formula  space group  case  method  result  observed
tetragonal TiW  P4_2/mmc, tetragonal  -  r2SCAN+rVV10  density of electronic states g(E) within roughly 0.4 eV on either side of the Fermi level 1.248 states/eV per atom  -
Pt3Ni5Ge3Si5  Cm  -  HISS  density of electronic states g(E) within roughly 0.4 eV on either side of the Fermi level 0.224 states/eV per atom  -
Cr2TiNbN4  Cm  -  PBEsol  density of electronic states g(E) within roughly 0.4 eV on either side of the Fermi level 0.425 states/eV per atom  -
rhombohedral Pd4ZnO8  R-3m, rhombohedral  -  r2SCAN-L  density of electronic states g(E) within roughly 0.4 eV on either side of the Fermi level 0.585 states/eV per atom  -
monoclinic Hf2NbSnS8  P2/m, monoclinic  uniaxial strain ∥ [001]: +2%, transverse dimensions constant  r2SCAN  density of electronic states g(E) within roughly 0.4 eV on either side of the Fermi level 0.267 states/eV per atom  -
orthorhombic Ta2OsIr2NiZn2  C222, orthorhombic  pressurized to 10 GPa  MVS  density of electronic states g(E) within roughly 0.4 eV on either side of the Fermi level 0.387 states/eV per atom  -
orthorhombic ZrNiGe  Pnma, orthorhombic  +1% axial strain in the [010] direction  r2SCAN  density of electronic states g(E) within roughly 0.4 eV on either side of the Fermi level 0.447 states/eV per atom; energy difference ΔE with respect to the unstrained lattice 0.854 meV atom⁻¹; axial stress under uniaxial loading (tensile positive) 1.810 GPa  -
TiSn2  Fddd  on the lattice of MoSn2  LDA  density of electronic states g(E) within roughly 0.4 eV on either side of the Fermi level 0.727 states/eV per atom  -
orthorhombic Fe2Pd6Au  Fmmm, orthorhombic  ferromagnetic (110) planes stacked antiferromagnetically  PBEsol  density of electronic states g(E) within roughly 0.4 eV on either side of the Fermi level 1.045 states/eV per atom; largest on-site spin moment 3.208 μ_B; relative energy vs. the run started from ferromagnetic order 88.80 meV per Fe atom  -
FeAu  R-3m  spins alternating (10-11) planes  PBEsol  density of electronic states g(E) within roughly 0.4 eV on either side of the Fermi level 1.223 states/eV per atom; largest on-site spin moment 2.745 μ_B; relative energy vs. the run started from ferromagnetic order 138.5 meV per Fe atom  FeAu (P4/mmm): ordered moment 2.5 μB (film, for Fe)
cubic ScB12  Fm-3m, cubic  pressurized to 6 GPa  SCAN  density of electronic states g(E) within roughly 0.4 eV on either side of the Fermi level 0.075 states/eV per atom  -
triclinic Co3RuNi4Si4  P-1, triclinic  -  PBEsol  density of electronic states g(E) within roughly 0.4 eV on either side of the Fermi level 0.778 states/eV per atom  -